Simulation summary

Task: estimate the GGA-PBE result for CoNiAl in P3m1, No. 156.
Answer: volume 12 Å³/atom

In experiments on unstrained MnTe (P63/mmc), the volume is 26.62 Å³/atom (diffraction).
Task: estimate the LDA result for NiAs-type MnTe (+1.6% biaxial strain in the (0001) plane).
Answer: volume 19 Å³/atom

Task: estimate the GGA-PBEsol result for Sn<sub>2</sub>GeSiO<sub>8</sub> in I-4, No. 82.
Answer: volume 10 Å³/atom

Task: estimate the GGA-PBEsol result for Ga<sub>3</sub>AlO<sub>6</sub> in Cm, No. 8 (-1.5% uniaxial strain along [001]).
Answer: volume 10 Å³/atom